First-principles data

We ran DFT-PBEsol on a Se_Te center (site 3 of 3) in Y8Sb3Te4 (space group C2/m, no. 12) (site fraction 1/8) and found that its density of electronic states g(E) within roughly 0.4 eV on either side of the Fermi level is 0.462 states/eV per atom. When a Va_I[0] center (next to 3 K, 2 Na and 1 Tl) in K2NaTlI4 (space group P2/m, no. 10) (32-atom supercell, elemental reference states) is calculated with MACE-MPA-0 (machine-learned potential), the E_f is 2.33 eV. When Rh substituting for Si in Co2HfSi2 (space group I4/mmm) (1 in 10) is calculated with SG4, the substitution energy E_sub is 2.35 eV. We ran DFT (LDA) on InGa5P5As (space group Cm) and found that its calculated widest DOS gap near the Fermi level EF is 0.492 eV and its calculated energy gap between occupied and unoccupied states is 0.492 eV. When O substituting for N (site 4 of 4) in TaNb2N3 (space group Imm2) (1 in 12) is calculated with DFT-r2SCAN, the density of electronic states g(E) within roughly 0.4 eV on either side of the Fermi level is 0.120 states/eV per atom. We ran DFT-HSE06 on a N_i[0] center in Ba3ScTi2O9 (space group P-3m1, no. 164) (30-atom supercell, elemental reference states) (remark: doubtful: it includes the strain energy of another functional's geometry) and found that its E_f is 0.48 eV. When Sn2SiTeSe2S (space group Cm, no. 8) is calculated with DFT-HSE06, the atomic volume is 32.3 Å³/atom. In experiments on MoO3 (Pnma), the volume is 12.69 Å³/atom (diffraction). When molybdenum trioxide (MoO3) (space group Cc, no. 9) is calculated with CHGNet 0.3.0 (machine-learned potential) (remark: doubtful), the atomic volume is 14.8 Å³/atom.